Computed values

r2SCAN meta-GGA run on Ru₃CuAl₂ [P4/mmm] finished: density = 8.914 g/cm³, mean distance to the nearest neighbour = 2.566 Å, lattice constant a = 2.962 Å, lattice constant c = 8.936 Å, mean distance from the Ru site to its first shell of neighbours = 2.650 Å
r2SCAN meta-GGA run on RhPdNi₂Ge₂ [P4mm] finished: density of states within about 0.2 eV of the Fermi level = 0.377 states/eV per atom, Drude plasma energy (mean over directions) = 3.718 eV, Drude plasma energy (in the basal plane) = 3.876 eV, Drude plasma energy (along c) = 3.380 eV, resistivity times mean free path, ρλ (mean over directions) = 16.14 10⁻¹⁶ Ω m², resistivity times mean free path, ρλ (in the basal plane) = 15.05 10⁻¹⁶ Ω m²
DFT (PBEsol) run on PbGe₇ [I4̄2m] finished: lowest optical phonon at the zone centre (negative if imaginary) = 51.14 cm⁻¹
r2SCAN+D3(BJ) run on ZrVS₄ [Cm] finished: density of states within about 0.2 eV of the Fermi level = 0.330 states/eV per atom, spin polarisation near the Fermi level = 66.41 %, largest spin moment on one atom = 1.091 μB
SCAN run on ZnGaNO [Pmc21] finished: computed smallest direct gap = 1.631 eV
PET-MAD-S 1.6 (machine-learned potential) run on Au2Cd3 [R-3m] (remark: doubtful: it relaxed to a cell whose proportions differ from the given one's by over 8%) finished: volume = 19.8 Å³/atom
r2SCAN meta-GGA run on TaHfMo₄ [P3̄m1] finished: resistivity from phonons at 300 K (in the basal plane) = 10.29 μΩ cm, resistivity from phonons at 300 K (along c) = 10.41 μΩ cm, electron-phonon coupling constant λ = 0.390, electrons' mean free path at 300 K = 8.406 nm
PET-OMAD-S+D3(BJ) (machine-learned potential) run on SrCl₂ [Pnma] finished: volume = 27.7 Å³/atom; vs measured: SrCl2 (Fm-3m): volume 28.23 Å³/atom (diffraction)
PBEsol+D3(BJ) run on Sr₂Sb₂O₂S₃ [C2/m] finished: hole mass (harmonic mean over directions) = 0.637 m_e
RS-DDH run on CuAlS₂ [R3̄m] finished: computed band gap = 2.77 eV; vs measured: CuAlS2 (I-42d): band gap 3.5 eV (optical absorption and thermoreflectance)
DFT (PBEsol) run on ScTi [P6̄m2], 1/1 superlattice finished: volume = 19.7 Å³/atom
r2SCAN meta-GGA run on NbSiAs [P4/nmm], -1% biaxial strain in the (110) plane finished: volume = 15.9 Å³/atom; vs measured: unstrained NbSiAs (P4/nmm): volume 16.04 Å³/atom (diffraction)
r2SCAN meta-GGA run on Cd₂Ag₃ [Immm] finished: volume = 18.4 Å³/atom
rev-vdW-DF2 run on La₂PtTe [R3̄m] finished: formation energy = -1.33 eV/atom
HSE06 hybrid DFT run on Ba₂CaAl [P4mm] finished: formation energy = -0.03 eV/atom
DFT (PBEsol) run on InGaAl₃Sb₅ [Imm2] (remark: doubtful) finished: mean electronic relative permittivity = 15.88, long-wavelength refractive index (mean over directions) = 3.984